Computed values

With GGA-PBEsol, we obtain for Sr5Ge2Bi in I4/mcm a volume of 33.2 Å³ per atom.
Calculations on TlY5Se4 in I4/m with r2SCAN+rVV10 yield a volume of 25.0 Å³ per atom.
With r2SCAN+rVV10, we obtain for the potassium copper niobium selenide K3Cu3Nb2Se8 in C2/c a volume of 26.8 Å³ per atom.
With r²SCAN, we obtain for the U-Pt-Cu compound UPt6Cu in P4/mmm a volume of 16.1 Å³ per atom.
Calculations on SrCaGe in Pnma with r2SCANh yield a volume of 30.5 Å³ per atom. When it is measured, the volume is 30.77 Å³/atom (diffraction).
Calculations on the Hf-Sn compound Hf3Sn in I4/mmm with r²SCAN yield a volume of 21.8 Å³ per atom.
With r²SCAN, we obtain for the Ti-Ag compound Ti3Ag in P4/nmm a volume of 17.2 Å³ per atom. In the lab, Ti3Ag (P4/mmm) shows a volume of 17.31 Å³/atom (diffraction).
Calculations on the iron rhodium sulfide FeRhS4 in P21/c with r²SCAN yield a volume of 14.3 Å³ per atom.
With HSE, we obtain for Al2Zn3SeS5 in R3 a volume of 21.6 Å³ per atom.
With r²SCAN, we obtain for the indium gallium arsenide InGa7As8 in F-43m a volume of 23.4 Å³ per atom.
With r²SCAN, we obtain for the Ba-Ag-Au compound BaAg2Au3 in P6/mmm a volume of 22.3 Å³ per atom.
Calculations on the barium tungsten oxide Ba3W2O9 in R-3c with r²SCAN yield a volume of 14.9 Å³ per atom. Experimentally, it has a volume of 14.80 Å³/atom (diffraction).
With r²SCAN, we obtain for the zirconium copper silicide Zr3Cu4Si4 in Immm a volume of 14.8 Å³ per atom.
Calculations on Rh4Sn3As in Pm with r²SCAN yield a volume of 17.8 Å³ per atom.
Calculations on NbMoSe4 in P-6m2 with rev-vdW-DF2 yield a volume of 21.0 Å³ per atom.
With r²SCAN, we obtain for Ba2AuScO4 in P4/mmm a volume of 17.7 Å³ per atom.
With r²SCAN, we obtain for Mg16InAl12 in I-43m a volume of 19.8 Å³ per atom.
With r2SCAN+U, we obtain for CaNdAlO4 in I4mm a volume of 11.7 Å³ per atom.
Calculations on the platinum telluride PtTe in R-3m with optB86b-vdW yield a volume of 23.1 Å³ per atom. In the lab, PtTe (R-3m) shows a volume of 22.65 Å³/atom (diffraction).
Calculations on LiNbO3-type InFeO3 in R3c with r²SCAN yield a volume of 11.3 Å³ per atom. As measured, InFeO3 (P63/mmc) has a volume of 11.67 Å³/atom (296 K, diffraction).
Calculations on wolframite-type MgMoO4 in P2/c with r²SCAN yield a volume of 10.8 Å³ per atom. In the lab, MgMoO4 (C2/m) shows a volume of 13.23 Å³/atom (293 K, diffraction).
With r²SCAN, we obtain for the gallium aluminum phosphide Ga3AlP4 in I-42m a volume of 20.3 Å³ per atom.
Calculations on Li3As in P63/mmc with HSE yield a volume of 15.8 Å³ per atom. Experimentally, it has a volume of 16.27 Å³/atom (diffraction).
Calculations on YCrTeO6 in P-31c with r2SCAN+U yield a volume of 12.3 Å³ per atom.
With HSE06+D3, we obtain for CdGeO3 ilmenite a volume of 11.1 Å³ per atom. Measurements on CdGeO3 (C2/c) find a volume of 12.98 Å³/atom (diffraction).
With r²SCAN, we obtain for the calcium manganese gallium oxide Ca2MnGaO5 in Pnma a volume of 12.2 Å³ per atom.
With r2SCAN0, we obtain for rock-salt RbF a volume of 22.1 Å³ per atom. Experiment gives it a volume of 22.43 Å³/atom (diffraction).
Calculations on InSCl in P21/c with r2SCAN+rVV10 yield a volume of 24.5 Å³ per atom.
With r²SCAN, we obtain for AgLa3SiS7 in P63 a volume of 23.1 Å³ per atom. Experimentally, AgLa3SiS7 (P63) has a volume of 22.67 Å³/atom (293 K, diffraction).
Calculations on the magnesium rhodium hydride MgRh3H in Pm-3m with r²SCAN yield a volume of 11.9 Å³ per atom.
With r²SCAN, we obtain for MnFe2Sn3 in Cmmm a volume of 18.7 Å³ per atom.
Calculations on Na2Si2O5 in Pbcn with HSE yield a volume of 13.6 Å³ per atom. Experiment gives Na2Si2O5 (P21/c) a volume of 12.80 Å³/atom (diffraction).